Computed values

When MgY2Cu2 [P4/mbm] is calculated with PET-OMAD-S (machine-learned potential), the atomic volume is 20.8 Å³/atom. Measurements on it find a volume of 21.76 Å³/atom (diffraction). When Cd substituting for La in Ba2LaTaO6 [R-3] (1 in 4) is calculated with r²SCAN, the substitution energy is 7.34 eV. When the (010) surface of SrAuSbSe3 [P21/m] (8.0 Å film) is calculated with HSE06, the ionization energy is 5.31 eV. When a Vac(Zr)^{0} center (site 2 of 2) in Zr4InC2Se [P-6m2] (32-site supercell, all Δμ = 0 relative to the elemental phases) is calculated with r²SCAN, the defect formation energy is 5.36 eV. When Re substituting for Mo in TaVMoRu [P4mm] (1 in 8) is calculated with HSE06, the substitution energy is -0.58 eV. We ran LDA on HfZr2Ti3Sn3 [Amm2] (remark: doubtful: it includes the strain energy of another functional's geometry) and found that its mixing energy relative to ZrTiSn and HfTiSn in the P-62m structure is 0.176 meV per atom. When Si substituting for Ga in GaAl3BAs5 [R3m] (1 in 4) is calculated with r²SCAN, the lattice constant a is 3.906 Å, the lattice parameter c is 47.66 Å, the mean distance between the dopant and its 4 nearest neighbours is 2.374 Å and the change in cell volume per atom is -0.480 %. We ran r2SCAN+D3(BJ) on a Ni(Ga) center (site 1 of 3) in m-GaTe (substituted fraction x = 1/18) and found that its lattice constant a is 17.65 Å, its unit cell dimension b is 4.075 Å, its lattice parameter c is 10.63 Å, its mean distance between the dopant and its 4 nearest neighbours is 2.518 Å and its change in cell volume per atom is -1.461 %. When a Bi(Si) center in pyrite-type SiN2 (substituted fraction x = 1/16) is calculated with r2SCAN+rVV10, the total spin magnetic moment of the cell is 1 Bohr magnetons and the largest local spin magnetic moment μ_spin is 0.149 Bohr magnetons. When the Ir2AuSi2(101) surface [I4/mmm] (slab thickness = 6.9 Å) is calculated with HSE06, the near-Fermi-level density of states (DOS, window half-width ≈ 0.2 eV) is 0.321 states/eV per atom. When orthorhombic LaScO3 is calculated with HSE06, the calculated max. energy gap near E_F is 5.872 eV and the calculated E_gap (HOMO-LUMO) is 5.872 eV. Experimentally, it has a band gap of 6.0 eV (onset of optical conductivity). When a Ga(Ta) center in anti-CdI2-type Ta2C (substituted fraction x = 1/18) is calculated with PET-OMat-S (machine-learned potential), the substitution energy is 2.64 eV.